PbSnNF (Pmm2, orthorhombic), two-dimensional structure, 3-layer slab
functional: LDA
mean density of states in a window of roughly ±0.2 eV centred on E_F: 0.275 states/eV per atom

ZnGeP2 (P-4m2, tetragonal), S_P, 1 of 16 replaced
functional: LDA
substitution energy: -0.2 eV

HfSnO4 (Cmmm), (010) surface, 13.8 Å film
functional: r2SCAN+rVV10
VBM depth below vacuum: 7.7 eV

CoCu (P-6m2, hexagonal)
functional: MEAM (force field)
remark: without LO-TO splitting
highest optical phonon frequency at Γ: 230 1/cm

Nb2WCN2 (Amm2, orthorhombic)
functional: PBEsol
unit cell dimension a: 2.848 angstrom
unit cell dimension b: 2.935 angstrom
c lattice constant: 15.21 angstrom

perovskite BaZrS3 (Pnma)
functional: PET-OMAD-S (machine-learned potential)
cell volume per atom: 24 A^3/atom

Mo4S4Se3Te (Pm)
functional: PET-OMAD-S+D3(BJ) (machine-learned potential)
Hill-averaged shear modulus G_H: 47.13 GPa
VRH-averaged elastic modulus E: 116.9 GPa
Poisson's ratio (Voigt–Reuss–Hill average): 0.240

CdMg4ZnO6 (P1, triclinic)
functional: PBE+D3
remark: doubtful: it includes the strain energy of another functional's geometry
mixing energy relative to CdZn5O6 and CdMg5O6 in the R3 structure: -1.096 meV/atom

hcp Pd, (10-10)-oriented surface, t_film = 4.7 Å
functional: PW91
mean density of states in a window of roughly ±0.2 eV centred on E_F: 1.747 states/eV per atom

InGa2P2As (Cm, monoclinic), neutral V_As, 36-site supercell
functional: r²SCAN
remark: doubtful: the moment doesn't fit the electron count, so bands are partly filled on this k-mesh
total spin moment m_s of the cell: 0.664 Bohr magnetons
highest spin magnetic moment among all atomic sites: 0.089 Bohr magnetons

MoSSe, P_S in a sheet, 8.33% P-doped
functional: PBE
remark: doubtful
VBM depth below vacuum: 5.6 eV

TaNiAl2 (I-4m2, tetragonal), (100)-oriented surface, t_film = 7.5 Å
functional: revPBE
remark: doubtful: it includes the strain energy of another functional's geometry
surface energy σ: 1.9 J m⁻²

ordered Si0.375Ge0.625 (Amm2, orthorhombic)
functional: PBE
unit cell dimension a: 3.988 angstrom
unit cell dimension b: 7.970 angstrom
c lattice constant: 11.28 angstrom
density: 4.144 g/cm^3
average nearest-neighbor distance: 2.421 angstrom
Si–neighbour distance averaged over the 4 closest atoms: 2.419 angstrom

fluorite-type SrCl2 (Fm-3m), Hg substituting for Sr, 1 in 16
functional: PBE
remark: doubtful: it includes the strain energy of another functional's geometry
substitution energy: 6.3 eV

Fe2PdPt5 (Fmmm, orthorhombic)
functional: PBE
Pt–neighbour distance averaged over the 12 closest atoms: 2.762 angstrom

sphalerite ZnSe, (110)-oriented surface, t_film = 6.1 Å
functional: PBE
average nearest-neighbor distance: 2.433 angstrom
film thickness (nucleus to nucleus): 4.349 angstrom
min. internuclear distance: 2.414 angstrom

MnFeNi2 (P4/mmm, tetragonal), (110)-oriented surface, t_film = 5.6 Å
functional: PBEsol
remark: doubtful: it includes the strain energy of another functional's geometry
surface energy σ: 2.7 J m⁻²

Ni2SbTe2 (P63/mmc, hexagonal)
functional: r2SCAN+rVV10
mean density of states in a window of roughly ±0.4 eV centred on E_F: 0.483 states/eV per atom

FeNiB2 (Amm2, orthorhombic), (010)-oriented surface, t_film = 7.3 Å
functional: PBE
surface energy σ: 2.9 J m⁻²

anatase TiO2 (I41/amd), V substituting for Ti, under +0.75% of biaxial strain in the (001) plane, 10% V
functional: PBE+U
calculated occupied-unoccupied gap: 1.737 eV

Bi2O2ClBr (P21/m, monoclinic)
functional: SevenNet-0+D3(BJ) (machine-learned potential)
cell volume per atom: 20 A^3/atom

GeSb2S2Te2 (R3m)
functional: optB88-vdW
minimum optical phonon frequency ω_min at the Γ point (imaginary modes negative): 40.16 1/cm

Hf4Zr3Sn (Pmm2, orthorhombic)
functional: PBEsol
mean density of states in a window of roughly ±0.4 eV centred on E_F: 0.990 states/eV per atom

galena (PbS) (Fm-3m), (110) surface, 8.3 Å film
functional: PBEsol
average nearest-neighbor distance: 2.732 angstrom
film thickness (nucleus to nucleus): 6.268 angstrom
min. internuclear distance: 2.727 angstrom

B20 MnGe
functional: RPBE
calculated VBM–CBM gap: 0.0 eV
experiment: band gap = 0 eV (a metal, no gap)

Re2RuPtSi2 (Pmn21, orthorhombic)
functional: RPBE
remark: doubtful: it includes the strain energy of another functional's geometry
formation energy: -0.2 eV per atom

ordered AlP0.6As0.4 (R3m, rhombohedral), (11-20)-oriented surface, t_film = 5.9 Å
functional: PBEsol
E_vac − E_CBM: 5.2 eV

HfPtSSe3 (Pm), sheet, 1 layer
functional: LDA
remark: doubtful
E_vac − E_CBM: 5.0 eV

PbSnSSe (R3m), (11-20) surface, 6.3 Å film
functional: vdW-DF-cx
calculated VBM–CBM gap: 0.4 eV

BiSb3Te6 (Pm, monoclinic), two-dimensional structure, 2-layer slab
functional: HSE06
calculated VBM–CBM gap: 0.7 eV
experiment: bulk BiSb3Te6 (alloy, R-3m): band gap = 0.17 eV (FTIR absorption edge)

Fe3CoNi2 (C2/m, monoclinic), (010)-oriented surface, t_film = 3.6 Å
functional: PBE
surface energy σ: 2.3 J m⁻²

Na (Pm-3n, cubic), (001)-oriented surface, t_film = 7.5 Å
functional: PET-OMAD-S (machine-learned potential)
surface energy σ: 0.2 J m⁻²
experiment: Na (bcc, Im-3m): mean surface energy = 0.273 J/m² (polycrystal, ultrasonic measurement)